formula & symmetry & case & expt. & method & remark & computed smallest direct gap [eV] \\
\hline
Hf$_{2}$SrBaO$_{6}$ & P4/mmm & +3% biaxial strain in (110), no Poisson relaxation & - & HSE06@PBE & - & 5.437 \\
AlInPAs & P3m1 & - & - & PBE+rVV10L & - & 0.625 \\
rock-salt SnTe & Fm-3m & - & band gap = 0.2 eV & TASK & - & 0.477 \\
Pb2ZrSnO6 & R3m & -1.5% uniaxial strain along [0001] & - & HSE06@PBE & - & 4.495 \\
La3Ti2N3O4 & I-4m2 & - & - & HSE03 & - & 2.049 \\
Zn$_{2}$CdO$_{3}$ & P6$_{3}$mc & - & - & PBE & doubtful: the gap is so narrow that the bands may be crossed or inverted & 0.130 \\
alpha-GeTe & R3m & - & - & GW (G₀W₀@PBE) & - & 1.007 \\
CdZn3O4 & P3m1 & +1.5% uniaxial strain along [0001] & CdZn3O4 (alloy, P63mc): band gap = 2.46 eV (film, near-band-edge luminescence) & PBE+D2 & - & 0.193 \\
InScY$_{2}$N$_{4}$ & Cm & [100] axis strained uniaxially by -2.25% & - & LDA & - & 1.328 \\
Y2TaAsO8 & Cm & on the lattice of Y2TaPO8 & - & PBE & - & 3.470 \\
In$_{2}$SeS & - & nanosheet, biaxially strained in plane by +1.2% & - & HSE06@PBE & - & 2.214 \\
GeBi$_{4}$Te$_{7}$ & P$\bar{3}$m1 & [11$\bar{2}$0], [1$\bar{1}$00] shear strain component = +6.75% & unstrained GeBi4Te7 (P-3m1): band gap = 0.21 eV (powder, temperature dependence of resistivity in the intrinsic region) & HSE06 & doubtful: the step to a band edge, which was taken from another method's bands, may not hold here & 0.418 \\
AlZnScO$_{4}$ & R3m & -3.6% biaxial strain in (0001), no Poisson relaxation & - & HSE06 & - & 5.377 \\
GeSi4C7 & P-6 & - & - & HSE06@PBE & - & 0.789 \\
6H-SiC & P63mc & - & SiC (cubic, F-43m): smallest direct gap = 6.0 eV (300 K) & PW91 & - & 3.216 \\
AlGa$_{2}$In$_{3}$N$_{6}$ & P3m1 & - & - & PBE0@PBE & - & 2.126 \\